Computed values

When MoAg6 (Fm-3m) (on the lattice of MoHg6) is calculated with GGA-PBEsol, the mean NN distance is 2.996 Å and the Ag-site bond length averaged over the 10 nearest neighbours is 2.996 Å.
When MoReS₂Se₂ (#187) (uniaxial strain ε = -0.75% along [112̄0]) is calculated with PBE+D3(BJ), the electronic density of states near the Fermi level (within about 0.2 eV) is 0.367 states/eV per atom, the E_strained − E_unstrained is 0.586 meV atom⁻¹ and the uniaxial stress σ (positive in tension) is -1.382 GPa.
We ran GGA-PBE on Fe₄GeSi₄ (#11) and found that its maximum spin magnetic moment on a single atom is 1.480 μ_B.
When an atomically thin sheet of TiMo₂Se₆ is calculated with GGA-PBEsol, the mean NN distance is 2.502 Å, the z_max − z_min of the atomic positions is 3.604 Å, the lattice constant a is 3.303 Å, the unit-cell edge length b is 17.40 Å and the Se-site bond length averaged over the 3 nearest neighbours is 2.538 Å.
When In₂AlNAs₂ (#44) is calculated with GGA-PBE, the bulk modulus B is 72 GPa.
We ran r²SCAN on Ti4VN5 (R-3m) (+0.75% biaxial strain in the (11-20) plane) and found that its electronic density of states near the Fermi level (within about 0.2 eV) is 0.462 states/eV per atom, its E_strained − E_unstrained is 1.861 meV atom⁻¹ and its ⟨σ∥⟩ (tension positive) is 4.567 GPa.
We ran GGA-PBEsol on Sr2CrReO6 (Fm-3m) (remark: doubtful) and found that its V/N is 11.5 Å3/atom.
We ran BLYP on LiPd2Sn (Fm-3m) and found that its C44 is 38.74 GPa and its Poisson's ratio (Voigt–Reuss–Hill average) is 0.409.
When WZrS4 (P-6m2) (+1.5% biaxial strain in the (0001) plane) is calculated with PBE+D3(BJ), the V/N is 19.9 Å3/atom.
When CdMnSeTe (#8) (biaxially strained by -0.5% in the (001) plane) is calculated with GGA-PBEsol, the maximum spin magnetic moment on a single atom is 4.308 μ_B, the E_strained − E_unstrained is 0.329 meV atom⁻¹ and the ⟨σ∥⟩ (tension positive) is -0.341 GPa.
We ran HSE on Nb₃VO₈ (#65) (uniaxial strain ε = -2% along [010]) (remark: not the ground state; doubtful: the result may have an error that comes from the set-up or the analysis) and found that its maximum spin magnetic moment on a single atom is 1.813 μ_B.
We ran GGA-PBE on In₃Ga₂AsSb₄ (#160) and found that its lattice constant a is 4.512 Å, its c lattice constant is 55.33 Å, its mass density is 5.341 g/cc and its mean NN distance is 2.704 Å.
When CoSbS (Pmn21) is measured, the volume is 17.15 Å³/atom (diffraction). When costibite CoSbS (Pmn21) is calculated with PET-OMat-S (machine-learned potential), the V/N is 17.2 Å3/atom.
When WMoSTe₃ (#156) (uniaxial strain ε = +2% along [112̄0]) is calculated with rev-vdW-DF2, the V/N is 23.6 Å3/atom.
Measurements on unstrained ZrS3 (ZrSe3 type, P21/m) find a highest zone-centre phonon of 530 cm⁻¹ (Ag mode, S-S pair stretch, Raman). When zirconium trisulphide (#11) (biaxially strained by -1% in the (001) plane) is calculated with MACE-MPA-0+D3(BJ) (machine-learned potential) (remark: without LO-TO splitting), the highest phonon wavenumber at q = 0 (without LO–TO splitting) is 490 cm-1.
We ran GGA-PBE on AlB2-type ZrB2 (P6/mmm) (-1.2% biaxial strain in the (0001) plane) and found that its electronic density of states near the Fermi level (within about 0.2 eV) is 0.100 states/eV per atom, its E_strained − E_unstrained is 5.461 meV atom⁻¹ and its ⟨σ∥⟩ (tension positive) is -6.862 GPa.
We ran GGA-PBE on V₆FeAu (#200) (at the lattice parameters of V₆FeNi) and found that its electronic density of states near the Fermi level (within about 0.2 eV) is 0.971 states/eV per atom.
When Mn₂AuAl (#47) ((001)-plane biaxial strain: +1.5%, cell clamped out of plane) is calculated with GGA-PBEsol, the mean NN distance is 2.652 Å, the smallest first-neighbour distance of gold is 2.711 Å and the longest Au bond length in the first coordination shell is 2.844 Å.
When WMoO₆ (#74) (biaxially strained by +1.5% in the (001) plane) is calculated with GGA-PBEsol (remark: doubtful: the gap is so narrow that the bands may be crossed or inverted), the theoretical smallest direct gap is 0.151 eV.
When an atomically thin sheet of AsNbS₄ is calculated with RPBE+SOC, the electronic density of states near the Fermi level (within about 0.2 eV) is 0.135 states/eV per atom.
When GeBi₄Te₇ (#164) (uniaxial strain ε = +2.4% along [112̄0]) is calculated with GFN1-xTB (tight binding), the E_strained − E_unstrained is 1.832 meV atom⁻¹ and the uniaxial stress σ (positive in tension) is 0.853 GPa.
We ran GGA-PBE on HfGeN₂ (#123) and found that its Debye characteristic temperature from elastic data is 428.3 K.
When SrPbP (#187) (at 4 GPa) is calculated with GGA-PBE, the V/N is 27.3 Å3/atom.
We ran PET-OMAD-S (machine-learned potential) on rock-salt MgSe (Fm-3m) and found that its modulus of rigidity (Hill average) is 42.32 GPa, its modulus of elasticity (Hill average) is 103.8 GPa, its C11 is 124.7 GPa, its C12 is 32.38 GPa, its C44 is 39.93 GPa and its Poisson's ratio (Voigt–Reuss–Hill average) is 0.226.